Simulation summary

* AlGaBP<sub>3</sub> (space group P3m1, no. 156), +0.75% (0001) biaxial strain: DFT-HSE06 calculated minimum direct band gap 1.860 eV
* 4H-SnS<sub>2</sub> (space group P6<sub>3</sub>mc, no. 186), -1% (0001) biaxial strain: DD-r²SCANH calculated minimum direct band gap 2.642 eV [experiment: unstrained SnS2 (CdI2 type (C6), P-3m1): smallest direct gap 2.88 eV (direct transition, optical absorption)]
* AlScPAs (space group R3m, no. 160), (11-20) in-plane biaxial strain of +1%, no out-of-plane cell relaxation: DFT-HSE06 calculated minimum direct band gap 2.208 eV
* GaNaFr<sub>2</sub>Cl<sub>5</sub>F (space group I4mm, no. 107), applied [110]–[001] shear of +1.8%: DD-r²SCANH calculated minimum direct band gap 6.400 eV
* CaO, (111) in-plane biaxial strain of -3%, no out-of-plane cell relaxation: AM05 calculated minimum direct band gap 3.854 eV [experiment: unstrained CaO (Fm-3m): smallest direct gap 7.08 eV (assigned to Γ though others put the least direct gap at X, at an unstated temperature)]
* GaLiF<sub>4</sub> (space group Cmmm, no. 65): DFT-PBEsol calculated minimum direct band gap 5.458 eV
* Sr2ZnO2Br2 (space group C2/m), +1% biaxial strain in the (100) plane: DFT-HSE06 calculated minimum direct band gap 5.120 eV
* Cd4SnSe5 (space group Imm2): DFT-r2SCAN calculated minimum direct band gap 1.548 eV
* Li<sub>3</sub>RbCsBr<sub>5</sub> (space group Cm, no. 8): GW (G0W0 from r²SCAN) calculated minimum direct band gap 6.928 eV
* Bi<sub>2</sub>O<sub>2</sub>S (space group P-3m1, no. 164), (0001) in-plane biaxial strain of +2%, no out-of-plane cell relaxation: AM05 calculated minimum direct band gap 1.950 eV
* SnSi<sub>4</sub>C<sub>5</sub> (space group Imm2, no. 44): DFT-HSE06 calculated minimum direct band gap 1.829 eV
* Li<sub>2</sub>KAsS<sub>4</sub> (space group I-42m, no. 121): DD-RSH-CAM calculated minimum direct band gap 4.010 eV
* ZnMg<sub>3</sub>O<sub>4</sub> (space group P3m1, no. 156), uniaxial [0001] strain of +1%: DFT-PBEsol calculated minimum direct band gap 2.043 eV
* InBiS<sub>3</sub> (space group P2<sub>1</sub>/m, no. 11), -1.6% (010) biaxial strain: DFT-HSE06 calculated minimum direct band gap 2.285 eV [experiment: InBiS3 (Pnma): band gap 1.3 eV (film, 500 nm, optical absorption)]
* SnSi<sub>2</sub> (space group I4<sub>1</sub>/amd, no. 141), +1.6% (110) biaxial strain: PBEsol0 (remark: doubtful) calculated minimum direct band gap 1.144 eV
* Ca<sub>3</sub>BaO<sub>4</sub> (space group Cmmm, no. 65): DFT-PBEsol calculated minimum direct band gap 2.693 eV
* YSc2In2N5 (space group I4/mmm): DFT (LDA) calculated minimum direct band gap 0.383 eV
* AlRhZrCa (space group F-43m, no. 216): vdW-DF-C09 calculated minimum direct band gap 1.118 eV
* Na<sub>3</sub>Cs<sub>3</sub>P<sub>2</sub> (space group R-3m, no. 166): DFT-HSE06 calculated minimum direct band gap 1.075 eV
* BaB2PbO6 (space group R-3), +3% biaxial strain in the (10-10) plane, other dimensions held: DD-r²SCANH calculated minimum direct band gap 4.928 eV
* SrBi2O4 (space group C2/m): HSE06+D3(BJ) calculated minimum direct band gap 3.820 eV
* 2H-ZnSe: PBEsol+D3(BJ) calculated minimum direct band gap 1.411 eV [experiment: band gap 2.8 eV (wurtzite, 300 K, direct)]
* GaAgMgTe<sub>3</sub> (space group Cm, no. 8): DD-RSH-CAM calculated minimum direct band gap 1.283 eV
* HgBaNaSb (space group F-43m, no. 216), same cell size and shape as NaCaHgSb: DFT-PBEsol calculated minimum direct band gap 0.694 eV
* r-BN (space group R3m, no. 160), at a pressure of 3 GPa: DD-r²SCANH calculated minimum direct band gap 7.184 eV [experiment: BN (hexagonal (layered), P63/mmc): smallest direct gap 6.42 eV (film, 300 K, photocurrent excitation spectroscopy)]
* Li4CuNBrCl (space group Imm2): rMS-RPBEl calculated minimum direct band gap 1.533 eV
* KNaTl2I4 (space group P2/m), -1.5% uniaxial strain along [100]: LAK calculated minimum direct band gap 3.326 eV
* SrCo2P2 (space group P3221), on the lattice of SrIr2P2: DFT-HSE06 calculated minimum direct band gap 0.657 eV
* ZrCdAg<sub>2</sub>S<sub>4</sub> (space group I-42m, no. 121), -1% (100) biaxial strain: DFT-HSE06 calculated minimum direct band gap 2.532 eV, E(ε) − E(0) 0.609 meV per atom, average in-plane stress (σ<sub>xx</sub> + σ<sub>yy</sub>)/2 (tensile > 0) -0.387 GPa
* ZnHgSe<sub>2</sub> (space group Pmc2<sub>1</sub>, no. 26): DFT-HSE06 calculated minimum direct band gap 0.980 eV
* Ge<sub>2</sub>SiN<sub>4</sub> (space group Imma, no. 74), -1.5% (001) biaxial strain: optB88-vdW calculated minimum direct band gap 2.535 eV
* rhombohedral WS<sub>2</sub>, +4.5% (0001) biaxial strain: DFT (LDA) calculated minimum direct band gap 1.409 eV [experiment: unstrained WS2 (3R, R3m): smallest direct gap 2.06 eV (77 K, A exciton transition energy, exciton binding not added)]